| crystal | space group | case | functional | remark | calculated direct band gap [eV] | lab value |
|---|---|---|---|---|---|---|
| orthorhombic SnS | #36 | freestanding sheet, 2 layers thick | hybrid DFT (HSE06) | - | 2.062 | bulk SnS (alpha-SnS, orthorhombic Pnma): smallest direct gap = 1.39 eV (single crystal, 27 K, spectroscopic ellipsometry) |
| ullmannite-type IrSbSe | #198 | - | GW (G0W0@r²SCAN) | - | 2.034 | - |
| KNO2 | P21/c | (010) surface, 14.3 Å film | HSEsol | - | 4.277 | - |
| rhombohedral RbAgF₂(101̄0) surface | #166 | 5.9 Å thick film | DFT (r2SCAN) | - | 2.453 | - |
| rhombohedral BaHfS₃(101̄0) surface | #167 | 6.1 Å thick film | vdW-DF-C09 | - | 1.753 | - |
| Mg2RuH6 | Fm-3m | (111) surface, 3.8 Å film | DFT (PBEsol) | - | 3.392 | - |
| orthorhombic K₂NaI₃(100) surface | #71 | 7.2 Å thick film | hybrid DFT (HSE06) | - | 3.973 | - |
| rhombohedral ordered Mg₀.₄Cd₀.₆Se₀.₂Te₀.₈(112̄0) surface | #160 | 9.0 Å thick film | hybrid DFT (HSE06) | - | 2.469 | - |
| orthorhombic ordered Cd₀.₆Zn₀.₄S(100) surface | #44 | 4.0 Å thick film | hybrid DFT (HSE06) | - | 3.342 | - |
| monoclinic ordered Sb₂S₀.₅Te₂.₅ | #8 | freestanding sheet, 2 layers thick | HSE06+D3 | - | 0.600 | - |
| monoclinic In₃Al₂NP₄(010) surface | #8 | 5.9 Å thick film | hybrid DFT (HSE06) | - | 1.669 | - |
| rhombohedral GaAl₄N₂As₃(112̄0) surface | #160 | 7.3 Å thick film | DFT (PBEsol) | doubtful: the cells may differ in a second way, such as a distortion that only some of them made, so their differences needn't come from the stated change | 1.350 | - |